Simulation summary

r²SCAN run on Hf3GeO8 (space group I-42m) finished: formation energy per atom = -3.30 eV/atom
r²SCAN run on BaZn2PF3 (space group P4mm) finished: formation energy per atom = -2.31 eV/atom
r²SCAN run on LiNbO3-type MgTiO3 (space group R3c) finished: formation energy per atom = -3.22 eV/atom; vs lab value: MgTiO3 (R-3): formation enthalpy = -3.2672 eV/atom
r²SCAN run on BaIr2P2 (space group P3121, No. 152) finished: formation energy per atom = -0.74 eV/atom
optB86b-vdW run on HfZrBI2 (space group P3m1, No. 156) finished: formation energy per atom = -0.87 eV/atom
r2SCAN+rVV10 run on WI4F2 (space group I4/m, No. 87) finished: formation energy per atom = -1.01 eV/atom
r²SCAN run on SrMoO4 (space group I41/amd, No. 141) finished: formation energy per atom = -2.73 eV/atom; vs lab value: SrMoO4 (I41/a): formation enthalpy = -370 kcal/mol, or -2.67 eV/atom (298 K)
r²SCAN run on BePdS2 (space group P-4m2, No. 115) finished: formation energy per atom = -0.83 eV/atom
HSE06+D3 run on K5(NO2)(OH)4 (space group P1, No. 1) finished: formation energy per atom = -1.33 eV/atom
r²SCAN run on Na2C2O4 (space group Fddd, No. 70) finished: formation energy per atom = -1.63 eV/atom; vs lab value: Na2C2O4 (P21/c): formation enthalpy = -1323 kJ/mol (powder, 298.15 K, solution calorimetry)
r2SCAN+rVV10 run on ZnAsSe3 (space group R-3, No. 148) finished: formation energy per atom = -0.26 eV/atom
r2SCAN+rVV10 run on Pd3Hg2 (space group I4/mmm, No. 139) finished: formation energy per atom = -0.22 eV/atom
r2SCAN+rVV10 run on Mg2ScTaO6 (space group R3, No. 146) finished: formation energy per atom = -3.32 eV/atom
r2SCAN+rVV10 run on LiAgBe4 (space group F-43m) finished: formation energy per atom = -0.04 eV/atom
r2SCAN+rVV10 run on CsBSe2 (space group Cmce, No. 64) finished: formation energy per atom = -0.79 eV/atom
r2SCAN+rVV10 run on Cu2ZnTiS4 (space group I-4, No. 82) finished: formation energy per atom = -0.90 eV/atom